According to HSE06, Zn5TeSe4 (space group I-4m2) has a calculated electronic band gap of 2.1 eV.

According to r2SCAN+rVV10, Rh4Zn3As (space group P4/mmm) has a volumetric mass density of 10.68 g/cm3, an energy above the convex hull of competing phases of 29 meV per atom, a cohesive energy of 4.41 eV/atom and a total DOS at the Fermi energy of 0.25 per eV per atom.

At the r2SCAN level, CoNi3 (space group P63/mmc) shows an E_f of 0.0 eV/atom.

According to derived from the RPA on formation and cohesion (on r2SCAN's orbitals), Ca2LaTaO6 (space group Pc) has a ΔE_f per O atom (RPA) of -5.68 eV.

At the r2SCAN level, K3OCl (space group Pnma) shows a total magnetic moment per atom of 0.0 μB per atom.

At the Boltzmann equation in PET-MAD, on a structure that the potential relaxed and DFT didn't level, SrBi2O6 (space group P-31m) (temperature: 300) shows an orientationally averaged κ_ph at room temperature from the BTE with MLIP force constants of 6.40 W m-1 K-1, a κ_L along the highest-κ_L direction (BTE, MLIP, 300 K) of 7.65 W m-1 K-1, a phonon thermal conductivity κ_ph in the direction where it is lowest, from the Boltzmann equation with an ML potential at room temperature of 3.91 W m-1 K-1, a ratio of maximum to minimum directional lattice thermal conductivity at room temperature from the Boltzmann transport equation with a machine learning interatomic potential of 1.96, a mean phonon thermal conductivity κ_ph at room temperature for isotopically pure material (Boltzmann transport, machine-learned force field) of 6.41 W m-1 K-1 and a mean ratio of phonon linewidth to phonon frequency at room temperature from the Boltzmann equation with MLIP force constants of 1.22 %.

According to r2SCAN, potassium hexachlorotantalate(IV) (K2TaCl6) (space group I4/mmm) has an average volume per atom of 27 Å^3/atom. Experiment gives K2TaCl6 (Fm-3m) a volume of 27.72 Å³/atom (293 K, diffraction).

At the HSE06 level, YSb3S6 (space group P21/m) shows a calculated smallest direct gap of 1.53 eV.